DFT results

Within RPBE, a substitutional hafnium impurity at the titanium site (next to 6 Ta and 8 W) in W2TaTi [P-3m1] (11.1% Hf) is found to have a near-Fermi-level density of states (DOS, window half-width ≈ 0.4 eV) of 1.004 states/eV per atom. Within PET-OMat-S+D3(BJ) (machine-learned potential), ZrHfS6 [Pm] is found to have a volume of 20 Å^3/atom. AlGaP2 [P-4m2] was studied in r2SCAN, where its volume equals 21 Å^3/atom. Within LDA, ilmenite-type TiMgO3 (remark: doubtful: it includes the strain energy of another functional's geometry) is found to have an enthalpy of formation of -3.4 eV per atom. Experiment gives it a formation enthalpy of -1572.8 kJ/mol (geikelite, 298.15 K). A substitutional nitrogen impurity at the boron site (site 3 of 3) in Ta5B6 [Cmmm] (16.7% N) was studied in r2SCAN+SOC, where its near-Fermi-level density of states (DOS, window half-width ≈ 0.4 eV) equals 0.251 states/eV per atom. Within PBE, Fe3CoPtNi [Amm2] is found to have a unit-cell edge length a of 3.626 Å, a b lattice parameter of 3.715 Å, a c-axis length of 10.93 Å, a ρ of 10.83 g/cm3, an average nearest-neighbour interatomic distance of 2.528 Å and a minimum nearest-neighbour distance of 2.485 Å. Within PBE, a substitutional tin impurity at the gallium site in AlGa [R-3m] (25% Sn) is found to have a unit-cell edge length a of 3.014 Å and an average bond length at the dopant site (12 nearest neighbors) of 2.998 Å. Within LDA, Al3Co [P4/mmm] is found to have a near-Fermi-level density of states (DOS, window half-width ≈ 0.4 eV) of 0.482 states/eV per atom. Within PBE, WTaS2Se2 [P-6m2] (remark: doubtful) is found to have a near-Fermi-level density of states (DOS, window half-width ≈ 0.4 eV) of 0.378 states/eV per atom. Within PBE0@PBE, In2SeS [R3m] is found to have a theoretical energy band gap of 1.8 eV. Within LDA, a (110) film of TlI (about 15 Å thick, with K for the outermost Tl) is found to have an ionization potential of 5.0 eV. Within r2SCAN, WMoO6 [P4cc] is found to have a theoretical energy band gap of 1.1 eV. Within LDA, the MoTiN2 (10-10) surface [P-3m1] (9.9 Å film) is found to have a near-Fermi-level density of states (DOS, window half-width ≈ 0.2 eV) of 0.447 states/eV per atom. TiZrNb2O8 [I4/mmm] was studied in PBE (remark: doubtful: it includes the strain energy of another functional's geometry), where its ΔE_mix vs. P4/mmm NbZrO4 and P4/mmm NbTiO4 equals -1.958 meV atom⁻¹. CuO [P4_2/mmc] was studied in PBE, where its volume equals 11 Å^3/atom. Measurements on CuO (C2/c) find a volume of 10.13 Å³/atom (diffraction). Within PBE+D3(BJ), Sc2Sb2S3Te3 [Cm] is found to have an enthalpy of formation of -0.8 eV per atom. A neutral Se interstitial in NbSeTe [P3m1] (36-atom cell, from the pure elements) was studied in rev-vdW-DF2 (remark: doubtful: it includes the strain energy of another functional's geometry), where its ΔEf equals 2.2 eV. the Ni2YB2C (100) surface [I4/mmm] (5.3 Å film) was studied in PBEsol, where its average nearest-neighbour interatomic distance equals 1.819 Å, its film thickness measured between the outermost atomic centers equals 3.707 Å and its minimum nearest-neighbour distance equals 1.451 Å. the GaIrLi2 (110) surface [F-43m] (6.3 Å film) was studied in PBEsol, where its surface energy per unit area equals 1.2 J/m². An isolated sheet of SnO [Pmn2_1] (1 layer) was studied in r2SCAN+rVV10 (remark: doubtful), where its b lattice parameter equals 3.959 Å. Within rVV10, 2H-SnS2 [P-3m1] is found to have a volume of 24 Å^3/atom. Within PBE, the KRbGeF6 (11-20) surface [P3m1] (8.8 Å film) is found to have an ionization potential of 8.0 eV. the orthorhombic PtSi (001) surface [Pnma] (11.8 Å film) was studied in PBE, where its near-Fermi-level density of states (DOS, window half-width ≈ 0.2 eV) equals 0.288 states/eV per atom. Within PBEsol, the (110) surface of FeCoNi2 [Pmmm] (8.0 Å film) is found to have a near-Fermi-level density of states (DOS, window half-width ≈ 0.2 eV) of 0.866 states/eV per atom, a spin polarisation near the Fermi level of -66.51 % and a largest on-site spin moment of 2.792 Bohr magnetons. Within PET-OMAD-S (machine-learned potential), WRuO5 [Amm2] is found to have a bulk modulus B0 of 208 GPa. Neutral tin on the silicon site (site 2 of 2) in SnGeSi2O8 [Cmm2] (24-atom cell, from the pure elements) was studied in SevenNet-0 (machine-learned potential), where its ΔEf equals 3.8 eV. the Al2O3 (11-20) surface [R3m] (6.0 Å film) was studied in PBE, where its ionization potential equals 6.6 eV. A neutral S-on-W antisite (site 2 of 3) in W3MoS8 [Pmm2] (24-atom cell, from the pure elements) was studied in PET-OMat-S (machine-learned potential) (remark: doubtful: it includes the strain energy of another functional's geometry), where its ΔEf equals 5.9 eV. Within PBE, the TiNbO4 (100) surface [Cmmm] (9.9 Å film) is found to have an electron work function of 4.9 eV. Within PBEsol, the BiInAuNi2 (11-20) surface [P3m1] (8.7 Å film) is found to have an average nearest-neighbour interatomic distance of 2.591 Å, a film thickness measured between the outermost atomic centers of 7.005 Å and a minimum nearest-neighbour distance of 2.544 Å. Within PBE, beta-GaN is found to have a theoretical energy band gap of 1.9 eV. In the lab, it shows a band gap of 3.28 eV. the Mo2N (10-11) surface [R-3m] (9.8 Å film) was studied in PBE (remark: doubtful: it includes the strain energy of another functional's geometry), where its surface energy per unit area equals 2.3 J/m².